Computed values

## RbPdCl3 (Pm-3m)
r2SCAN+rVV10 results
calculated minimum direct energy gap: 0.93 eV

## Na3Bi (Fm-3m)
HSE06 results
calculated minimum direct energy gap: 0.18 eV
observed: Na3Bi (monolayer (single triple layer), (001) oriented, P63/mmc): band gap 0.44 eV (monolayer, film, 5 K, scanning tunnelling spectroscopy)

## sodium platinum selenide (NaPt2Se3) (No. 166)
HSE06 results
calculated minimum direct energy gap: 1.34 eV

## titanium nickel antimonide (Ti3Ni4Sb4) (No. 121)
HSE06 results
calculated minimum direct energy gap: 1.21 eV

## lithium lutetium oxide (LiLuO2) (No. 166)
HSE06 results
calculated minimum direct energy gap: 6.46 eV

## Rb-Au-Sn compound Rb3AuSn4 (No. 59)
HSE06 results
calculated minimum direct energy gap: 1.22 eV

## ClLi7N2 (No. 65)
r2SCANh results
calculated minimum direct energy gap: 3.08 eV
volumetric mass density: 1.48 g cm⁻³
energy above the convex hull of competing phases: 22 meV/atom

## potassium scandium indium telluride (KSc2InTe4) (No. 10)
HSEsol results
calculated minimum direct energy gap: 0.81 eV
volumetric mass density: 5.12 g cm⁻³
energy above the convex hull of competing phases: 15 meV/atom

## RbAuO (I4/mmm)
HSE06 results
calculated minimum direct energy gap: 2.75 eV
volumetric mass density: 6.68 g cm⁻³
energy above the convex hull of competing phases: -86 meV/atom

## lithium barium arsenide (Li2BaAs2) (No. 139)
HSE06 results
calculated minimum direct energy gap: 1.07 eV

## potassium chromium chloride (KCrCl3) (No. 15)
r2SCAN+U+rVV10 results
calculated minimum direct energy gap: 0.52 eV

## cesium zirconium iodide (Cs3Zr2I9) (No. 194)
HSE06 results
calculated minimum direct energy gap: 1.35 eV

## Cs2CuSb (Cmcm)
HSE06 results
calculated minimum direct energy gap: 1.98 eV

## Ba2ClN (No. 166)
HSEsol results
calculated minimum direct energy gap: 1.77 eV
volumetric mass density: 5.03 g cm⁻³
energy above the convex hull of competing phases: -43 meV/atom

## technetium phosphide (TcP4) (No. 61)
HSE06 results
calculated minimum direct energy gap: 1.61 eV

## alpha-ZrNI (Pmmn)
HSE06 results
calculated minimum direct energy gap: 2.16 eV